{"compound": "tetragonal scheelite BiVO4", "system": "biaxial ε_∥ = -1%, (001) plane", "method": "DFT (PBEsol)", "V/N [A^3/atom]": 12.5, "experiment": "unstrained BiVO4 (Pbcn): volume = 13.51 Å³/atom (diffraction)"}
{"compound": "CaMgGa2", "space_group": "Fm-3m, #225", "method": "DFT (PBEsol)", "V/N [A^3/atom]": 20.7}
{"compound": "AuSbS2", "space_group": "Pnma", "method": "optB88-vdW", "V/N [A^3/atom]": 24.4}
{"compound": "In3AlSb4", "space_group": "R3m, #160", "method": "r2SCAN meta-GGA", "V/N [A^3/atom]": 33.7}
{"compound": "Cu2SnSSe2", "space_group": "Cmc21, #36", "method": "optB88-vdW", "V/N [A^3/atom]": 23.6}
{"compound": "In3Ga3As4Sb2", "space_group": "P3m1, #156", "method": "N12", "V/N [A^3/atom]": 27.4}
{"compound": "Nb6ReAl", "space_group": "Pm-3", "method": "r2SCAN meta-GGA", "V/N [A^3/atom]": 17.3}
{"compound": "CdPb2HgS3Se", "space_group": "Pm, #6", "method": "HSE06 hybrid DFT", "V/N [A^3/atom]": 31.0}
{"compound": "MgCuAl", "space_group": "Imma, #74", "method": "r2SCAN+D3(BJ)-ATM", "V/N [A^3/atom]": 15.3}
{"compound": "Ca3PBr3", "space_group": "Pm-3m, #221", "method": "PET-OMat-S (machine-learned potential)", "V/N [A^3/atom]": 29.3}
{"compound": "Nb4CSb2P", "space_group": "P-3m1, #164", "method": "LAK", "V/N [A^3/atom]": 18.2}
{"compound": "wolframite-type MgWO4", "method": "r2SCAN meta-GGA", "V/N [A^3/atom]": 10.9, "experiment": "volume = 11.00 Å³/atom (diffraction)"}
{"compound": "Ba2Mg2SeS3", "space_group": "Pmm2", "method": "MS1", "V/N [A^3/atom]": 26.5}
{"compound": "SiGe", "space_group": "P-3m1, #164", "system": "biaxial ε_∥ = -1.5%, (0001) plane", "method": "TPSS", "V/N [A^3/atom]": 20.6}
{"compound": "BiSeBr", "space_group": "P63mc, #186", "system": "biaxial ε_∥ = +2.25%, (0001) plane", "method": "PET-MAD-S 1.6+D3(BJ) (machine-learned potential)", "V/N [A^3/atom]": 32.1}
{"compound": "Ba2GaSbO6", "space_group": "Fm-3m, #225", "method": "r2SCAN meta-GGA", "V/N [A^3/atom]": 13.1}
{"compound": "ZnHg3W2O8", "space_group": "P1", "method": "DFT (PBEsol)", "V/N [A^3/atom]": 15.6}
{"compound": "TiGa3N4", "space_group": "Pm-3m", "method": "DFT (PBEsol)", "V/N [A^3/atom]": 9.6}
{"compound": "RuPt3", "space_group": "I4/mmm, #139", "method": "r2SCAN meta-GGA", "V/N [A^3/atom]": 14.8}
{"compound": "MgZn2O3", "space_group": "P3m1, #156", "method": "vdW-DF-C09", "V/N [A^3/atom]": 12.0}
{"compound": "RhAsTe", "space_group": "P213, #198", "method": "DFT (PBEsol)", "V/N [A^3/atom]": 19.4}
{"compound": "CaCu2As2", "space_group": "P-3m1, #164", "method": "PET-OMat-S (machine-learned potential)", "V/N [A^3/atom]": 19.5}
{"compound": "TaPt2Ni", "space_group": "I-4m2, #119", "method": "HSE06 hybrid DFT", "V/N [A^3/atom]": 14.4}
{"compound": "Ba2Al7Sn", "space_group": "P-4m2, #115", "method": "HSE06 hybrid DFT", "V/N [A^3/atom]": 24.4}
{"compound": "Pb3SnS4", "space_group": "R-3m, #166", "method": "r2SCAN meta-GGA", "V/N [A^3/atom]": 26.1}
{"compound": "2H-ZnSe", "system": "pressurized to 3 GPa", "method": "Stillinger-Weber (force field)", "V/N [A^3/atom]": 21.8, "experiment": "ZnSe (P63mc) at ambient pressure: volume = 22.39 Å³/atom (diffraction)"}
{"compound": "In2AsSb", "space_group": "Pmm2, #25", "method": "PET-OMAD-S (machine-learned potential)", "V/N [A^3/atom]": 31.3}
{"compound": "In2Al3As3P2", "space_group": "R3m", "system": "at 4.5 GPa", "method": "AM05", "V/N [A^3/atom]": 22.9}
{"compound": "TaPt2", "space_group": "Cmcm, #63", "method": "r2SCAN meta-GGA", "V/N [A^3/atom]": 16.1, "experiment": "volume = 15.90 Å³/atom (diffraction)"}
{"compound": "Ba3SrZn2Bi2Sb2", "space_group": "Pm, #6", "method": "HSE06 hybrid DFT", "V/N [A^3/atom]": 36.4}
{"compound": "fcc Pd", "system": "biaxial ε_∥ = +1.6%, (110) plane", "method": "mBEEF", "V/N [A^3/atom]": 14.9, "experiment": "unstrained Pd (Fm-3m): volume = 14.71 Å³/atom (diffraction)"}
{"compound": "rock-salt InN", "space_group": "Fm-3m, #225", "system": "-0.5% [111] uniaxial strain", "method": "HISS", "V/N [A^3/atom]": 12.2, "experiment": "unstrained InN (P63mc): volume = 15.39 Å³/atom (diffraction)"}